First-principles data

LiGeAsO5 (C2/m), temperature: 300
functional: Boltzmann equation in the hybrid HSE06
mean phonon thermal conductivity at 300 K from Boltzmann transport with the HSE06 hybrid functional: 3.27 W/(m·K)
smallest eigenvalue of the HSE06 κ_l tensor at 300 K: 0.81 W/(m·K)
lattice thermal conductivity anisotropy κ_max/κ_min at 300 K (HSE06): 6.1
mean fractional phonon linewidth ⟨Γ/ω⟩ at T = 300 K from HSE06: 6.4 %
fractional contribution of the wave-like channel to κ_ph at T = 300 K (BTE, HSE06 force constants): 17.72 %

La6Ni6P16S (Cm), (11-1) surface, no spin
functional: r2SCAN
surface formation energy: 1.08 J m⁻²

ZrTiIr2As2 (P-4m2)
functional: HSE06
magnetic moment: 0.00 Bohr magnetons per atom

NbN (P-62m), spin-orbit: if heavy
functional: r2SCAN
minimum over directions of the phonon-limited resistivity ρ at 300 K (r2SCAN, with SOC correction if any): 13.53 μΩ·cm
ρ_max/ρ_min over directions (r2SCAN, SOC-corrected where applicable): 1.14
phonon-limited resistivity at 77 K from the Ziman formula (r2SCAN, including any spin-orbit correction): 0.93 μΩ·cm
relative increase in electron-phonon resistivity with temperature at 300 K in r²SCAN (spin-orbit correction included, if any): 0.462 % per K
Drude momentum relaxation time of electrons at 300 K in r2SCAN, with any spin-orbit coupling correction included: 37.2 fs
plasma energy ħω_p calculated with r2SCAN, including any SOC shift: 3.05 eV

V5MoGe2 (P-4m2)
functional: r2SCAN
mass per unit volume: 7.59 g/cm³
energy relative to competing phases: -3 meV per atom
crystal binding energy relative to isolated atoms: 4.96 eV per atom
DOS at the Fermi level: 1.12 per eV per atom

MnPd4 (I4/m)
functional: r2SCAN
formation enthalpy: -0.29 eV per atom

Ba2TaO4 (I4/mmm)
functional: r2SCAN
atomic volume: 16.0 A^3/atom

Ca2Ni2Cd (Immm)
functional: r2SCAN
spin polarization of the current (negative for minority spin): 0.00 %
minimum plasma frequency over all directions: 4.08 eV
ω_p (maximum over directions): 4.69 eV
ρλ product: 13.9 10⁻¹⁶ Ω m²
resistivity times electron mean free path along the axis where the product is smallest: 12.6 10⁻¹⁶ Ω m²
ρλ figure of merit along the least favorable axis: 17.9 10⁻¹⁶ Ω m²

Na4Au2O (I4/mmm)
functional: r2SCAN
calculated bandgap energy: 0.00 eV

Li3UF6 (C2/m)
functional: r2SCAN+U
atomic volume: 10.7 A^3/atom

ScInSe2 (R-3m)
functional: vdW-DF-cx
mass per unit volume: 5.37 g/cm³
energy relative to competing phases: 3 meV per atom

Zn2Sn2AsP3 (C2)
functional: Boltzmann equation in r2SCAN
relative coherence contribution to the lattice thermal conductivity at 300 K (BTE, r2SCAN): 0.27 %
max/min LTC anisotropy at 300 K (DFT-r2SCAN + BTE): 1.11
lattice thermal conductivity along the least conductive direction at 300 K (BTE, r2SCAN): 24.44 W/(m·K)
mean fractional phonon linewidth at T = 300 K from r²SCAN Boltzmann transport calculations: 0.62 %
directionally averaged lattice thermal conductivity κ_L at 300 K from the r2SCAN phonon BTE: 25.61 W/(m·K)
experimental value: ZnSnP1.5As0.5 (alloy, I-42d): thermal conductivity = 2.2 W/(m K) (300 K, flash thermal diffusivity)

TiNbSi2Te2 (P4mm), spin-orbit: if heavy
functional: the Boltzmann equation for a metal (r2SCAN, scaled by Ziman's formula, with PBEsol's spin-orbit correction)
phonon-limited resistivity at 77 K from the Ziman formula (r2SCAN, including any spin-orbit correction): 4.31 μΩ·cm

HfSnO4 (Cmmm)
functional: an optimally tuned hybrid (PBE-based, with a spin-orbit correction)
min. direct gap minus E_g (optimally tuned hybrid DFT): 0.00 eV

CrTaO4 (P2/m)
functional: r2SCAN+U
remark: the magnetic order is undecided
maximum magnetic moment on an individual atom: 2.47 μB
μ_0M_s: 0.00 T
energy by which FM order is favored over the best competing order: -3 meV per magnetic atom

ScZrN2 (R-3m), spin-orbit: if heavy
functional: linear response in r2SCAN
total EPC strength: 0.54

Tc3N (P-3m1)
functional: r2SCAN
calculated bandgap energy: 0.00 eV

FeNi3 (P63/mmc)
functional: r2SCAN
magnetic moment: 1.31 Bohr magnetons per atom
experimental value: FeNi3 (Cu3Au type, Pm-3m): saturation moment per atom = 1.2 μB (ordered, approximate)

La4C3 (I-43d)
functional: HSE06
calculated bandgap energy: 0.72 eV

AgSbTe3 (R3m)
functional: r2SCAN+D4
ionisation energy of a free-standing layer: 5.26 eV
vacuum level difference across the freestanding monolayer: 0.91 eV
calculated bandgap difference ΔE_g (isolated layer minus bulk crystal): 0.00 eV
total magnetic moment per area of an isolated single layer: 0 μB per nm²
area-normalized exfoliation energy: 43.1 meV/Å^2

Dy3Er3Pb2B2 (R-3m)
functional: Meep, on r2SCAN
WGP ER (λ = 365 nm): 41.9 dB
WGP transmission T (λ = 365 nm): 63 %

Zr3N12Te4 (P4/nbm), no spin
functional: r2SCAN
atomic volume: 13.9 A^3/atom

Ga3AlAs4 (10-10) (P3m1)
functional: r2SCAN+rVV10
surface formation energy: 0.78 J m⁻²

Li5Cu3Ti4O12 (C2/m)
functional: r2SCAN+U
bulk modulus B: 115 GPa